DFT results

DFT-r2SCAN predicts that CuRuO3 (#65) has an atomic volume of 10.9 Å^3/atom.

DFT-r2SCAN gives orthorhombic lanthanum indate (#62) an atomic volume of 14.1 Å^3/atom. Experiment gives LaInO3 (Pnma) a volume of 13.97 Å³/atom (295 K, diffraction).